Computed values

Experimentally, undoped CdGeP2 (I-42d) has a band gap of 1.72 eV. At the HSE06 level, Sc at the Cd position in chalcopyrite CdGeP$_2$ (1 in 8) shows a calculated widest gap near the Fermi level of 1.338 eV, a calculated gap between filled and empty levels of 0.000 eV, a net spin moment of the cell of 1 μB and a largest spin moment on one atom of 0.307 μB. According to PBEsol, the (001) surface of EuHfS3 (Pnma) (12.9 Å film) has a largest spin moment on one atom of 6.745 μB. According to r2SCAN, HgPbO3 (R-3) has a lattice constant a of 5.782 Å, a lattice constant c of 15.04 Å, a density of 10.43 g/cm³, a mean distance to the nearest neighbour of 2.182 Å and a shortest distance between two atoms of 2.162 Å. According to BEEF-vdW, a thin (010)-oriented layer of SiY$_3$ (about 14 Å thick, with Lu for the outermost Y) has a work function of 3.26 eV. At the rVV10 level, Pd2SSeTe2 (P2_1, #4) (remark: doubtful: it relaxed to a cell whose proportions differ from the given one's by over 8%) shows a density of states within about 0.4 eV of the Fermi level of 0.323 states/eV per atom. According to HSE06, a (001)-oriented surface of RuSi$_2$Ta$_2$ (C2/m, monoclinic) (7.9 Å film) has a calculated band gap of 0.00 eV. At the LDA level, the (001) surface of NpN (Fm-3m) (4.8 Å film) shows a work function of 3.19 eV. According to HISS, a (010)-oriented surface of Ag$_2$GeS$_2$Te (Imm2, orthorhombic) (5.9 Å film) has a calculated band gap of 1.61 eV.